## HfSn5Se12 (hafnium tin selenide) (space group C2, #5)
SG4 results
remark: doubtful: it relaxed to a cell whose proportions differ from the given one's by over 8%
formation energy: -0.40 eV/atom

## Sn3Ge2C (space group I-4m2), -1% uniaxial strain along [001]
HSE06 results
volume: 23.8 Å³/atom

## Z-phase TaCrN
HISS+SOC results
calculated band gap: 0.00 eV

## ordered NaCl0.75Br0.25 (space group Pm-3m, #221)
r²SCAN+D3(BJ)-ATM results
volume: 22.7 Å³/atom

## Pt2PdB (platinum palladium boride) (space group Imma, #74)
HSE06 results
volume: 13.5 Å³/atom

## wurtzite ZnSe, P = 3 GPa
PET-OMAD-S (machine-learned potential) results
shear modulus (Hill average): 27.33 GPa
Young's modulus (Hill average): 73.05 GPa
elastic constant C11: 112.5 GPa
elastic constant C12: 59.67 GPa
elastic constant C13: 47.32 GPa
elastic constant C33: 135.9 GPa
measured: ZnSe (F-43m) at ambient pressure: shear modulus 29.1 GPa, Young's modulus 70.3 GPa

## AlB2P3 (space group P3m1, #156), ε_[0001] = -1.5%, uniaxial
LDA results
volume: 13.9 Å³/atom

## CuInPbTe3Se (space group P1)
optB88-vdW results
calculated band gap: 0.00 eV

## AgAuAlGaSe4 (space group I-4, #82)
PBEsol results
formation energy: -0.43 eV/atom

## InGa3P3Sb (space group P3m1), +1.6% biaxial strain in the (11-20) plane
r2SCAN results
lowest optical phonon at the zone centre (negative if imaginary): 45.82 cm⁻¹

## W3VCN (space group Imm2, #44)
r2SCAN results
remark: without LO-TO splitting
highest zone-center phonon frequency: 736 cm-1

## ordered PbS0.5Se0.5 (space group I4_1/amd, #141), P = 3 GPa
SevenNet-l3i5 (machine-learned potential) results
volume: 27.1 Å³/atom

## Li2RbPSeS3 (space group Cm, #8)
r2SCAN results
mean electron effective mass: 0.65 m_e

## TlGaSSe (space group R3m)
vdW-DF2 results
volume: 30.5 Å³/atom

## Ba2AgSbO6 (space group I4/m)
N12 results
calculated smallest direct gap: 0.863 eV

## intermetallic ScMnNi2 (space group P4/mmm, #123)
optB86b-vdW results
calculated band gap: 0.00 eV